Simulation summary

According to G0W0 with spin-orbit coupling, SnBa4As4 [P42/nmc, no. 137] has a calculated band gap of 1.02 eV.
According to r2SCAN, AlCrMn2 [Fm-3m, no. 225] has a calculated band gap of 0.00 eV.
At the HSE06 level, PdCdLa2O6 [P21/c, no. 14] shows a calculated band gap of 2.95 eV.
According to r²SCAN+rVV10, In2MgLi4GeTe4Se4 [P-42m, no. 111] has a calculated band gap of 0.63 eV.
At the r2SCAN level, GdY2Sc3O12 [P1, no. 1] shows a calculated band gap of 3.94 eV.
According to DD-RSH-CAM with spin-orbit coupling, SnGa2HgAsP3 [Cm, no. 8] has a calculated band gap of 1.07 eV.
According to HSE06, Co23BeO24 [P1, no. 1] has a calculated band gap of 2.31 eV.
According to r²SCAN+rVV10, W3N4 [R-3m, no. 166] has a calculated band gap of 0.00 eV.
At the HSE06 level, CeSc6In9B16O48 [R-3, no. 148] shows a calculated band gap of 3.08 eV.
According to HSE06, LiMoO6As [Pna21, no. 33] has a calculated band gap of 4.40 eV.
According to r2SCAN, In8Rh3Li5 [Pm-3m, no. 221] has a calculated band gap of 0.00 eV.
At the HSE06 level, Al2NaCsTe2S2 [C2/c, no. 15] shows a calculated band gap of 2.91 eV.
At the HSE06 level, Ti3N2S3 [Cmcm, no. 63] shows a calculated band gap of 1.99 eV.
According to LDA, Tl2Cd4Hf6N3 [C2/m, no. 12] has a calculated band gap of 0.00 eV.
At the HSE06 level, V2Ca4O9 [P21/c, no. 14] shows a calculated band gap of 4.21 eV.
According to r2SCAN, CaNi [Cmcm] has a calculated band gap of 0.00 eV.
According to HSE06, Pb2BaAs2 [R-3m, no. 166] has a calculated band gap of 0.10 eV.
In the lab, Y2O3 (Ia-3) shows a band gap of 5.6 eV (cubic). At the r²SCAN0 level, cubic Y2O3 [Ia-3, no. 206] shows a calculated band gap of 6.73 eV.
According to HSEsol, Be2Mg4CaSr2N6 [Cm, no. 8] has a calculated band gap of 2.78 eV.
According to r²SCANh, BiAl8Zn8As7S8 [Cm, no. 8] has a calculated band gap of 0.97 eV.
As measured, Sn2La2O7 (Fd-3m) has a band gap of 4.3 eV (pyrochlore). According to HSE06, Sn2La2O7 pyrochlore has a calculated band gap of 4.40 eV.
In the lab, Ag2GeS3 (Cmc21) shows an optical gap of 2.04 eV (extrapolated as for an indirect gap, at an unstated temperature, by diffuse reflectance, on a polycrystalline sample). At the HSEsol level, Ag2GeS3 [Cc, no. 9] shows a calculated band gap of 2.02 eV.
At the HSE06 level, BiGaCl4 [P-4] shows a calculated band gap of 2.44 eV.
According to r2SCAN, Ti16B16H [Pmm2] (no spin) has a calculated band gap of 0.00 eV.